First-principles data

Calculations on Ti4CrMoN6 (C2/m) (+3.6% uniaxial strain along [100], other dimensions held) with DFT-PBEsol yield a N(E) within ~0.4 eV of EF of 0.471 states/eV per atom, a DOS spin polarization near EF of 6.24 %, a maximum atom-resolved spin moment of 1.937 Bohr magnetons, a total energy per atom referenced to zero strain of 17.82 meV/atom and a uniaxial normal stress (compression negative) of 16.30 GPa.

In experiments on AgGaSSe (alloy, I-42d), the band gap is 2.33 eV (nanostructure, UV-vis absorption edge extrapolation). With DFT-PBEsol, we obtain for AgGaSSe (Pm) a theoretical band-gap energy of 0.00 eV.

With r2SCAN+D3(BJ)-ATM, we obtain for CuAlTi2O6 (R3) (-2.25% biaxial strain in the (0001) plane) (remark: doubtful) a hole effective mass (harmonic mean over directions) of 3.949 m0.

Calculations on WTiO4 (Cmmm) (+3% shear strain between [010] and [100]) with PET-OMat-S (machine-learned potential) (remark: doubtful: it relaxed to a cell whose proportions differ from the given one's by over 8%) yield a total energy per atom referenced to zero strain of 1.264 meV/atom and a shear stress component of 1.148 GPa.

Measurements on Nb2C (P-3m1) find a = 3.122, c = 4.964 Å (Mo2C type) and a density of 7.85 g/cm³ (Mo2C type, x-ray). Calculations on Nb2C (P-3m1) with DFT-PBE yield a unit-cell parameter a of 3.138 Å, a length of lattice vector c of 4.989 Å, a density of 7.723 g/cm³, an average nearest-neighbor distance ⟨dNN⟩ of 2.199 Å, a shortest bond length from Nb to its first coordination sphere of 2.199 Å and a longest Nb bond length in the first coordination shell of 2.199 Å.

Calculations on PdReSe4 (P3m1) (at 1.5 GPa) with rev-vdW-DF2 yield a unit-cell parameter a of 3.561 Å, a length of lattice vector c of 11.14 Å, a density of 8.260 g/cm³, an average nearest-neighbor distance ⟨dNN⟩ of 2.521 Å and an average distance from the Pd site to its 6 nearest neighbors of 2.496 Å.

As measured, HfO2 (phase not stated) has a band gap of 6.0 eV (gate oxide). Calculations on cubic HfO2 (Fm-3m) with GW (G0W0 from PBE) yield a theoretical band-gap energy of 5.20 eV.

With PW91, we obtain for ZrNbCSi (R3m) a N(E) within ~0.2 eV of EF of 0.685 states/eV per atom and an average Fermi velocity of 3.427 10⁵ m/s.

With MACE-MPA-0 (machine-learned potential), we obtain for InGaSb2 (Cm) (Cm order with 54% unlike pairs) a polycrystalline P-wave velocity of 3.674 km s⁻¹, a polycrystalline transverse sound velocity of 1.980 km s⁻¹ and a Debye temperature derived from elastic moduli of 205.4 K.

Calculations on InAgO (P4/mmm) with DFT-r2SCAN yield an elastic stiffness c44 of 6.50 GPa.

With EAM (force field), we obtain for FeCoPtNi (Pmmm) (+0.8% biaxial strain in the (010) plane) a mean atomic volume of 11.8 Å³/atom.

When unstrained LaAlO3 (R-3c) is measured, the band gap is 5.6 eV (single crystal, optical measurement). Calculations on cubic LaAlO3 (-3% biaxial strain in the (110) plane) with GW (G0W0 from PBEsol) yield a theoretical minimum vertical band gap of 4.631 eV.